First-principles data

Measurements on InO3Y (P63cm) find a volume of 13.86 Å³/atom (diffraction).
Q: What does r²SCANh give for InO3Y [Pnma, orthorhombic] (spin-paired calculation)?
A: The volume is 12.8 Å³/atom.

Task: estimate the PBE0 result for ordered Na0.5Li0.5CaLuSiO4F2 [I4_1/acd, tetragonal].
Answer: volume 12.5 Å³/atom

Q: What does r²SCAN+U give for NiFeAs4O8 [P-4b2]?
A: The volume is 14.2 Å³/atom.

Task: estimate the r²SCAN result for Pt2Nb4N3 [P63/mmc] (no spin).
Answer: volume 12.7 Å³/atom

As measured, Pt3V (I4/mmm) has a volume of 14.58 Å³/atom (diffraction).
Task: estimate the r²SCAN result for TiAl3-type Pt3V.
Answer: volume 14.7 Å³/atom

Task: estimate the r²SCAN result for Mg6In2N [P4/mmm].
Answer: volume 18.9 Å³/atom

Task: estimate the HSE06 result for perovskite GaO3Y [Pnma, orthorhombic].
Answer: volume 10.9 Å³/atom

Q: What does r²SCAN give for Ag11CuV12F72 [P2/m]?
A: The volume is 14.8 Å³/atom.

Task: estimate the r²SCAN result for Sr2Ca3SF8 [P-3m1].
Answer: volume 15.9 Å³/atom

Task: estimate the r²SCAN result for Ho4IrAl [F-43m].
Answer: volume 24.9 Å³/atom

Task: estimate the r²SCAN result for CuIr7La16O48 [P-1, triclinic].
Answer: volume 14.6 Å³/atom

Task: estimate the r²SCAN+D4 result for As5H4La6N2 [C2/m, monoclinic].
Answer: volume 22.1 Å³/atom